First-principles data

14H-silicon carbide in P3m1, No. 156 ((0001) in-plane biaxial strain of +0.8%) was studied in GFN1-xTB (tight binding), where its mean atomic volume equals 11.4 Å³ per atom. Experimentally, unstrained SiC (P3m1) has a volume of 10.35 Å³/atom (diffraction).
Mg$_2$SiGeO$_6$ in R3, No. 146 ((0001) in-plane biaxial strain of +0.5%) was studied in rigid-ion Morse (force field), where its mean atomic volume equals 9.7 Å³ per atom.
B$_2$NP in R3m, No. 160 ((0001) in-plane biaxial strain of +1%) was studied in GFN1-xTB (tight binding), where its mean atomic volume equals 9.1 Å³ per atom.
Within DFT-PBEsol, Pt3Hg in Pm-3m (-0.8% biaxial strain in the (111) plane) is found to have a mean atomic volume of 16.0 Å³ per atom.
Ni$_4$CdMgO$_8$ in F$\bar{4}$3m, No. 216 was studied in DFT (LDA), where its mean atomic volume equals 10.0 Å³ per atom.
Ir2Co3Ni in C2/m (-1.2% uniaxial strain along [001]) was studied in DFT-PBEsol, where its mean atomic volume equals 11.7 Å³ per atom.
Within BLYP, Ti$_2$HfPb$_3$O$_9$ in Cmmm, No. 65 (external pressure of 6 GPa) is found to have a mean atomic volume of 13.2 Å³ per atom.
Within PET-OMat-S (machine-learned potential), cubic titanium(III) fluoride is found to have a mean atomic volume of 15.4 Å³ per atom. Measurements on TiF3 (R-3c) find a volume of 14.53 Å³/atom (diffraction).
Within PET-MAD-S 1.6 (machine-learned potential), TaAl5 in P6322 is found to have a mean atomic volume of 15.9 Å³ per atom.
Fe$_2$BiAlO$_6$ in R3, No. 146 (under uniaxial strain of -1.5% in the [0001] direction) was studied in PET-OMat-S (machine-learned potential), where its mean atomic volume equals 11.3 Å³ per atom.
In$_3$Tl$_4$Co$_3$ in Im$\bar{3}$m, No. 229 was studied in DFT-PBE, where its mean atomic volume equals 22.1 Å³ per atom.
Pt$_6$GdLiO$_8$ in Pm$\bar{3}$, No. 200 was studied in PBE+U, where its mean atomic volume equals 12.4 Å³ per atom.
AlGaSb$_2$ in P3m1, No. 156 was studied in DFT-PBEsol, where its mean atomic volume equals 28.9 Å³ per atom.
Zn$_2$CdMgS$_4$ in Amm2, No. 38 was studied in SevenNet-l3i5 (machine-learned potential), where its mean atomic volume equals 23.5 Å³ per atom.
NbTiPb$_2$O$_6$ in P4/mmm, No. 123 (external pressure of 15 GPa) was studied in DFT-PBE, where its mean atomic volume equals 12.2 Å³ per atom.
HfFe$_3$Cs$_2$F$_{12}$ in C2/m, No. 12 was studied in PBE+U, where its mean atomic volume equals 18.2 Å³ per atom.
Within PET-MAD-S 1.6 (machine-learned potential), alpha-gallia (external pressure of 6 GPa) is found to have a mean atomic volume of 9.4 Å³ per atom. In the lab, Ga2O3 (C2/m) at ambient pressure shows a volume of 10.44 Å³/atom (273 K, diffraction).
Within optB88-vdW, Ni$_2$AgSb in R$\bar{3}$m, No. 166 (external pressure of 4.5 GPa) is found to have a mean atomic volume of 15.3 Å³ per atom.
Within PET-OMat-S (machine-learned potential), NbW$_7$ in P$\bar{4}$m2, No. 115 (under uniaxial strain of -0.8% in the [100] direction) is found to have a mean atomic volume of 16.6 Å³ per atom.
Within EAM (force field), Co$_6$MoZr in Pmm2, No. 25 is found to have a mean atomic volume of 12.6 Å³ per atom.
Within rigid-ion Morse (force field), GeSi$_2$O$_6$ in C2, No. 5 (under uniaxial strain of -1.5% in the [001] direction) is found to have a mean atomic volume of 13.6 Å³ per atom.
Ti$_3$HfGe$_2$Si$_6$ in P2, No. 3 (external pressure of 3 GPa) was studied in DFT-PBE, where its mean atomic volume equals 14.9 Å³ per atom.
FeSi-type SnRh (under uniaxial strain of +0.5% in the [110] direction) was studied in DFT-PBEsol (remark: doubtful: the pseudopotential, basis or grid may have caused an error), where its mean atomic volume equals 17.8 Å³ per atom. In the lab, unstrained SnRh (P213) shows a volume of 16.90 Å³/atom (diffraction).
Within DFT-PBEsol, NbTaLi$_2$O$_6$ in R3, No. 146 is found to have a mean atomic volume of 11.1 Å³ per atom.